First-principles data

tetragonal Mg5NiB2 [I4/mcm], non-spin-polarized by r²SCAN → calculated VBM–CBM gap 0.0 eV
orthorhombic K2PdAs2 [Cmcm] by HSE06 with spin-orbit coupling → calculated VBM–CBM gap 1.6 eV
monoclinic BiS2 [C2/m] by r²SCAN+D4 → calculated VBM–CBM gap 1.4 eV [experiment: band gap 1.1 eV (monoclinic high-pressure phase, powder, UV-Vis-NIR spectroscopy)]
trigonal MgS [P3m1] by HSE06 → calculated VBM–CBM gap 4.2 eV
orthorhombic SrNbO3F [Cmc21] by r²SCAN → calculated VBM–CBM gap 3.8 eV
rhombohedral KIO3 [R3m] by r²SCAN → calculated VBM–CBM gap 2.9 eV [experiment: KIO3 (P1): optical gap 4.02 eV (single crystal, 298 K, optical absorption edge)]
tetragonal AgGaSnS4 [I-4] by TASK → calculated VBM–CBM gap 2.5 eV
tetragonal SrCdO2 [I41/amd] by HSE06 → calculated VBM–CBM gap 2.7 eV
cubic CsGeBr3 [Pm-3m] by r²SCAN → calculated VBM–CBM gap 0.7 eV
cubic CsVN2 [Fd-3m] by HSE06 → calculated VBM–CBM gap 1.3 eV
trigonal Pt2TiS6 [P-3m1] by r²SCAN+rVV10 → calculated VBM–CBM gap 0.3 eV
SnI2 [P-3m1] by HSE06 → calculated VBM–CBM gap 2.3 eV [experiment: SnI2 (C2/m): band gap 2.4 eV]